compound & symmetry & system & lab value & method & remark & result \\
\hline
As1 B3 In1 Sb3 & P3m1 & - & - & HSE06 hybrid DFT & - & formation enthalpy 0.28 eV per atom \\
VSn & R-3m & - & - & LAK & - & formation enthalpy 0.45 eV per atom \\
In2 N4 Sc1 Y1 & P2/m & - & - & TM & - & formation enthalpy -0.89 eV per atom \\
Ca4 Ir1 La4 Ru1 & I4/mmm & +1% biaxial strain in the (001) plane & - & r2SCAN meta-GGA & - & computed electronic band gap 0.00 eV \\
La6 P2 S3 Se1 & C2 & - & - & vdW-DF-C09 & doubtful: it includes the strain energy of another functional's geometry & formation enthalpy -2.12 eV per atom \\
LiK2BiI6 & R3 & - & - & PET-MAD-S 1.6 (machine-learned potential) & - & wavenumber of the lowest-lying optical phonon at the Brillouin zone centre (negative if imaginary) 27.67 1/cm \\
Ge1 Li2 Pb1 S4 & I$\bar{4}$2m & - & - & DFT (PBEsol) & - & mean atomic volume 20.3 Å³ per atom \\
Br1 H1 I1 Tl1 & Ima2 & - & - & r2SCAN meta-GGA & - & average high-frequency dielectric constant 4.514; mean long-wavelength refractive index 2.125 \\
KTlPb2Br6 & R3 & - & - & MACE-MPA-0 (machine-learned potential) & - & wavenumber of the lowest-lying optical phonon at the Brillouin zone centre (negative if imaginary) 32.02 1/cm \\
TiZnGe & P-6m2 & - & - & SevenNet-l3i5 (machine-learned potential) & - & wavenumber of the lowest-lying optical phonon at the Brillouin zone centre (negative if imaginary) 94.20 1/cm \\
As1 Cs3 Cu2 P1 Rb1 & Pm & - & - & vdW-DF3-opt1 & - & formation enthalpy -0.38 eV per atom \\
Ga3 P1 Sb2 & Imm2 & - & - & r2SCAN+D3(BJ) & doubtful: it includes the strain energy of another functional's geometry & formation enthalpy -0.27 eV per atom \\
Au1 Hf1 In1 & P4/nmm & - & - & DFT-LDA & doubtful: it includes the strain energy of another functional's geometry & formation enthalpy -0.34 eV per atom \\
Al3Ga & Pm-3m & - & - & r2SCAN meta-GGA & - & bulk modulus B$_{0}$ 82 GPa \\
Pb1 S2 & Pa$\bar{3}$ & - & - & DFT (PBEsol) & - & linear birefringence (e-ray index minus o-ray index) 0.000 \\
Pt1 Ru7 & P$\bar{6}$m2 & - & - & BLYP & - & average DOS within approximately ±0.2 eV of the Fermi level 0.878 states/eV per atom \\
brownmillerite-type Ca$_{2}$Al$_{2}$O$_{5}$ & - & - & - & HSE06 hybrid DFT & - & mean atomic volume 11.3 Å³ per atom \\
Al1 Ga1 O8 P2 & C2 & - & - & r2SCAN meta-GGA & - & mean atomic volume 14.3 Å³ per atom \\
Te1 Zn1 & P6$_{4}$22 & -1.6% uniaxial strain along [1-100] & - & r2SCAN meta-GGA & - & mean lateral strain ε$_{lat}$ 0.423 % \\
F6 Ga1 Rb3 & P$\bar{1}$ & - & - & r2SCAN meta-GGA & - & m$_{e}$* 0.50 mₑ \\
Be1 Cd3 Te4 & Cm & - & - & PET-OMAD-S (machine-learned potential) & - & isotropic aggregate V$_{S}$ 1.681 km s⁻¹; θ$_{D}$^el 178.9 K \\
Ag1 B1 Cu1 Ga1 O4 & I$\bar{4}$ & - & - & r2SCAN meta-GGA & - & mean atomic volume 10.4 Å³ per atom \\
Cs4 Cu4 Se3 Te1 & Cm & - & - & HSE06 hybrid DFT & - & maximum phonon frequency at Γ (simulation cell) 316.4 1/cm; formation energy referenced to the Cmcm phases of CsCuSe and CsCuTe 4.071 meV/atom \\
Br1 H1 I1 Li1 & Pm & - & - & HSE06 hybrid DFT & - & computed electronic band gap 4.35 eV \\
Hf1 Sc2 Te4 & Cmmm & - & - & r2SCAN meta-GGA & - & lattice constant a 8.387 Å; length of lattice vector b 11.55 Å; c lattice constant 4.062 Å; ρ$_{calc}$ 6.574 g/cm^3; mean NN distance 2.901 Å \\
RbLaIn2Cl6 & R3 & -0.8% biaxial strain in the (10-10) plane & - & PET-OMat-S (machine-learned potential) & - & mean atomic volume 37.7 Å³ per atom \\
Cs1 Ir1 O2 & P$\bar{3}$m1 & - & - & r2SCAN meta-GGA & - & wavenumber of the lowest-lying optical phonon at the Brillouin zone centre (negative if imaginary) 37.20 1/cm; average high-frequency dielectric constant 6.348; mean long-wavelength refractive index 2.520; linear birefringence (e-ray index minus o-ray index) -0.283 \\
B1 In2 La1 Ni2 & P4/mmm & - & - & HSE06 hybrid DFT & - & computed electronic band gap 0.00 eV \\
Ir1 Nb1 Pt1 Rh1 & Pmmm & - & - & DFT (PBEsol) & - & resistivity ρ at 300 K 15.5 μΩ·cm \\
Al1 O6 Pb2 Ta1 & Fm$\bar{3}$m & at 6 GPa & - & DFT-LDA & - & computed direct gap E$_{g}$,dir 2.634 eV \\
O1 Zn1 & R3m & - & O1 Zn1 (P63mc): volume 11.80 Å³/atom (diffraction) & r2SCAN meta-GGA & - & mean atomic volume 11.8 Å³ per atom \\
Mo1 S1 Se1 & Pnma & on the lattice of ZrSSe & - & HSE06 hybrid DFT & - & average DOS within approximately ±0.4 eV of the Fermi level 0.483 states/eV per atom \\